DFT results

Task: estimate the GFN1-xTB (tight binding) result for hexagonal ordered W0.5Mo0.5S2 [No. 187] (at 6 GPa).
Answer: volume 16.0 Å³/atom

Task: estimate the DFT (LDA) result for tetragonal Mg2GeZnS4 [No. 99] (sheared by +1.5% between the [100] and [001] axes).
Answer: shear stress 0.721 GPa

Q: What does DFT-PBE give for a 2D sheet of ordered W0.5Mo0.5Te2?
A: The lowest optical phonon at the zone centre (negative if imaginary) is 70.85 cm⁻¹.

Q: What does r²SCAN+rVV10 give for tetragonal EuFe2PAs [No. 107] (remark: doubtful)?
A: The density of states within about 0.2 eV of the Fermi level is 0.843 states/eV per atom and the spin polarisation near the Fermi level is 29.90 %.

Task: estimate the DFT-r2SCAN result for orthorhombic platinum silicide [No. 59] (lattice fixed to that of NiSi).
Answer: mean distance to the nearest neighbour 2.262 Å and mean distance from the Pt site to its 6 nearest neighbours 2.351 Å

Task: estimate the GFN1-xTB (tight binding) result for monoclinic ordered MoS0.25Se1.75 [No. 8] (ε_[010] = -0.8%, uniaxial) (remark: doubtful: it relaxed to a cell whose proportions differ from the given one's by over 8%).
Answer: volume 19.9 Å³/atom

Q: What does SevenNet-0 (machine-learned potential) give for antiperovskite Sc3BPb (sheared by +3% between the [110] and [001] axes)?
A: The energy relative to the unstrained cell is 0.672 meV/atom and the shear stress is 0.351 GPa.

Q: What does DFT-PBEsol give for ScTaSbP [P-6m2]?
A: The lattice constant a is 3.662 Å, the lattice constant c is 13.25 Å, the density is 8.172 g/cm³, the mean distance to the nearest neighbour is 2.594 Å, the shortest distance from Ta to its first shell of neighbours is 2.476 Å and the longest distance from Ta to its first shell of neighbours is 2.476 Å.

Task: estimate the SCAN result for rhombohedral KRbSn2O3 [No. 166] (+1.6% (0001) biaxial strain).
Answer: calculated band gap 1.24 eV

Q: What does rev-vdW-DF2 give for hexagonal ZnSnSeTe [No. 187]?
A: The formation energy is -0.19 eV/atom.

Q: What does revPBE+D3(BJ) give for monoclinic SnSi2O6 [No. 5]?
A: The hole mass (harmonic mean over directions) is 2.808 m_e.

Q: What does revPBE+D3(BJ) give for monoclinic CDP [No. 11] (-1.5% (001) biaxial strain) (remark: doubtful)?
A: The hole mass (harmonic mean over directions) is 5.896 m_e.

Task: estimate the r²SCAN+rVV10 result for monoclinic MnSb2S4 (-0.75% (001) biaxial strain).
Answer: longest distance from Mn to its first shell of neighbours 2.603 Å and strain normal to the (001) plane 1.081 %

Task: estimate the DFT-PBE result for hexagonal FeSbSe4 [No. 187].
Answer: net magnetic moment 0.31 μB/atom

Task: estimate the DFT-r2SCAN result for tetragonal calcium chloride [No. 136] (at 1.5 GPa).
Answer: lattice constant a 6.317 Å, lattice constant c 4.128 Å, density 2.238 g/cm³, mean distance to the nearest neighbour 2.701 Å, shortest distance from Cl to its first shell of neighbours 2.701 Å and longest distance from Cl to its first shell of neighbours 2.716 Å
In the lab, CaCl2 (Pnnm) at ambient pressure shows a density of 2.15 g/cm³ (given as specific gravity).

Task: estimate the PW91 result for tetragonal Ba2LaAg3O6 [No. 123] (remark: doubtful: it includes the strain energy of another functional's geometry).
Answer: formation energy -1.71 eV/atom

Q: What does r²SCAN+rVV10 give for tetragonal IrCu [No. 123]?
A: The formation energy is 0.27 eV/atom.

Q: What does DFT (LDA) give for trigonal InGa3Se3S [No. 156] (ε_[0001] = +1.5%, uniaxial)?
A: The mean electron effective mass is 0.11 m_e.

Task: estimate the DFT-PBE result for γ''-iron mononitride.
Answer: density of states within about 0.2 eV of the Fermi level 0.651 states/eV per atom and mean Fermi velocity 3.666 10⁵ m/s

Q: What does DFT (LDA) give for Fe3PtNi4 [P4/mmm]?
A: The calculated band gap is 0.00 eV.

Q: What does HSE03 give for a 2D sheet of PtSSe?
A: The calculated band gap is 2.13 eV.

Task: estimate the DFT-PBE result for MgCdF4 [Cmmm] (+1.5% biaxial strain in the (010) plane).
Answer: calculated smallest direct gap 4.237 eV

Task: estimate the PET-OMAD-S+D3(BJ) (machine-learned potential) result for CuI [P4/nmm] (+1% uniaxial strain along [110]).
Answer: volume 23.2 Å³/atom
Experiment gives unstrained CuI (F-43m) a volume of 27.74 Å³/atom (diffraction).

Q: What does HSE06@PBE give for cubic perovskite sodium magnesium fluoride?
A: The calculated band gap is 8.23 eV.